DFT results

PBE+D3(BJ) predicts that a sheet of Zr2Se3S (Cm) (1 layer) has a cleavage energy E<sub>cl</sub> of 0.43 J/m². LDA gives a nitrogen atom occupying an oxygen lattice site (next to 1 Ga and 3 In) in gallium zinc indium oxide GaZnInO<sub>4</sub> (R3m) (substituted fraction x = 1/16) a net spin magnetic moment per cell of 1 μ_B and a largest single-site spin moment (m<sub>max</sub>) of 0.550 μ_B. PET-MAD-S 1.6 (machine-learned potential) gives the gold gallium telluride AuGaTe<sub>2</sub> (P3m1) a G<sub>VRH</sub> of 13.16 GPa, an E<sub>VRH</sub> of 36.31 GPa, an elastic constant C<sub>11</sub> of 72.95 GPa, an elastic constant C<sub>12</sub> of 49.48 GPa, an elastic constant C<sub>13</sub> of 30.69 GPa and an elastic constant C<sub>33</sub> of 86.58 GPa. PBEsol gives InB<sub>2</sub>AlP<sub>4</sub> (Amm2) a v<sub>L</sub> (polycrystal) of 7.321 km/s, an isotropic aggregate V<sub>S</sub> of 4.204 km/s and a Debye temperature from elastic constants of 545.0 K. PBE predicts that the (11-20) surface of PdCoOSe (R3m) (4.8 Å film) has a vacuum work function of 5.03 eV. HSE06@PBE gives a freestanding sheet of magnesium tin oxide MgSn<sub>5</sub>O<sub>6</sub> (Pmm2) (1-layer-thick film) (remark: doubtful) an electron affinity (EA) of 2.07 eV. PBE gives a neutral arsenic vacancy defect (next to 3 Mn and 6 Pd) in manganese palladium arsenide MnPdAs (P31m) (27-atom supercell, referenced to the pure elements) (remark: doubtful) a formation energy of 0.30 eV. PET-OMat-S (machine-learned potential) gives a neutral silicon-on-germanium antisite defect (site 2 of 2) in Ge<sub>2</sub>SiN<sub>4</sub> (Cc) (28-atom supercell, referenced to the pure elements) a formation energy of -2.29 eV. vdW-DF2 gives a carbon atom occupying a nitrogen lattice site (site 4 of 4) in scandium aluminum nitride ScAl<sub>5</sub>N<sub>6</sub> (R3) (substituted fraction x = 1/12) (remark: doubtful: it includes the strain energy of another functional's geometry) a substitutional energy of 4.28 eV. HSE06@PBE predicts that the (010) surface of GeZrO4 (Cmmm) (6.7 Å film) has a calculated minimum direct band gap of 3.661 eV. PBEsol gives a (10-10) film of AuSn (about 8 Å thick, with Pd for the outermost Sn) a DOS near E<sub>F</sub> (about ±0.2 eV) of 0.419 states/eV per atom. HSE06@PBE gives Pb2SSe (R-3m) a calculated band gap of 0.57 eV. Experimentally, PbS0.5Se0.5 (alloy, Fm-3m) has a band gap of 0.33 eV (300 K). PBE predicts that a (100)-oriented surface of magnesium gallium nitride MgGaN (P4/nmm) (thickness t = 7.9 Å) (remark: doubtful: it includes the strain energy of another functional's geometry) has an E<sub>surf</sub> of 1.31 J/m². LDA predicts that neutral interstitial hydrogen in ThOSe (thorium oxyselenide) (P4/nmm) (24-atom supercell, referenced to the pure elements) (remark: doubtful: it includes the strain energy of another functional's geometry) has a formation energy of 1.46 eV. PBEsol gives a neutral germanium vacancy defect in GeSi<sub>11</sub> (P3m1) (supercell of 48 atoms, under silicon-rich conditions) (remark: doubtful: it includes the strain energy of another functional's geometry) a formation energy of 3.58 eV. PBEsol gives ScCdSn intermetallic (P-62m) a D<sub>calc</sub> of 6.809 g/cm3, a nearest-neighbor distance averaged over all atoms of 2.866 Å, a unit cell dimension a of 7.490 Å, a c of 4.158 Å and a mean Cd–neighbor distance (12 nearest neighbors) of 3.174 Å. PBE gives SnSiGe<sub>2</sub> (I2<sub>1</sub>2<sub>1</sub>2<sub>1</sub>) a calculated band gap of 0.15 eV. r²SCAN predicts that a (001)-oriented surface of cadmium arsenide CdAs (Pbca) (thickness t = 12.3 Å) has an electron affinity (EA) of 4.02 eV. r2SCAN+rVV10 predicts that the (001) surface of V2Cl (C222) (23.0 Å film) has a vacuum work function of 4.57 eV. HSE06@PBE predicts that a sheet of GaS (R-3m) (1 layer) has a calculated band gap of 3.43 eV. Experiment gives GaS (3-layer polytype, R-3m) a band gap of 2.55 eV (film, room-temperature photoluminescence). PET-OMAD-S (machine-learned potential) predicts that In4AlGaP4As2 (Cm) has an atomic volume of 24.5 A^3/atom. SevenNet-0 (machine-learned potential) gives a (001)-oriented CrB-type HfNi surface (thickness t = 4.1 Å) an E<sub>surf</sub> of 1.89 J/m². WC predicts that Na8HfO6 (R-3) (remark: doubtful: it includes the strain energy of another functional's geometry) has an E<sub>form</sub> of -1.74 eV/atom. r²SCAN predicts that zinc-blende SiGe (F-43m) has a calculated band gap of 0.77 eV. In the lab, Si0.5Ge0.5 (alloy, amorphous) shows an optical gap of 1.45 eV (film, hydrogenated a-Si,Ge:H, about 50 at.% Ge, glow discharge, Tauc plot). PBE predicts that a (11-20)-oriented hcp nickel surface (thickness t = 7.5 Å) has an E<sub>surf</sub> of 2.18 J/m². Experiment gives Ni (Fm-3m) a mean surface energy of 2.385 J/m² (high temperature, printed temperature unit doubtful). vdW-DF-C09 predicts that an arsenic atom occupying a sulfur lattice site in Mg<sub>4</sub>SSe<sub>3</sub> (Pm) (substituted fraction x = 1/4) has a net spin magnetic moment per cell of 1 μ_B and a largest single-site spin moment (m<sub>max</sub>) of 0.598 μ_B. HSE06@PBE gives a neutral germanium-on-zirconium antisite defect (site 2 of 2) in Zr<sub>2</sub>GeSiO<sub>8</sub> (I-4) (24 atoms per supercell) a calculated widest band gap in the vicinity of the Fermi level of 3.289 eV and a calculated HOMO-LUMO gap of 3.289 eV. HSE06 gives neutral interstitial hydrogen in Si<sub>3</sub>Ge<sub>2</sub>Sn (P3m1) (24 atoms per supercell) (remark: doubtful) a net spin magnetic moment per cell of 0.000 μ_B and a largest single-site spin moment (m<sub>max</sub>) of 0.000 μ_B. LDA predicts that a niobium atom occupying a zirconium lattice site in hafnium zirconium aluminum carbide HfZr<sub>2</sub>AlC<sub>4</sub> (Pmmm) (12.5% Nb doping) has a DOS near E<sub>F</sub> (about ±0.4 eV) of 0.332 states/eV per atom. PW91 gives a titanium atom occupying a niobium lattice site in niobium molybdenum sulfide NbMoS<sub>4</sub> (P-6m2) (substituted fraction x = 1/4) a DOS near E<sub>F</sub> (about ±0.4 eV) of 0.357 states/eV per atom, a net spin magnetic moment per cell of 0.002 μ_B and a largest single-site spin moment (m<sub>max</sub>) of 0.001 μ_B. WC predicts that LaSb2 (Cmce) (remark: doubtful) has a DOS near E<sub>F</sub> (about ±0.4 eV) of 0.391 states/eV per atom. LDA predicts that a neutral calcium vacancy defect in calcium copper phosphide CaCuP (P6<sub>3</sub>/mmc) (24-atom supercell, referenced to the pure elements) (remark: doubtful: it includes the strain energy of another functional's geometry) has a formation energy of 3.88 eV.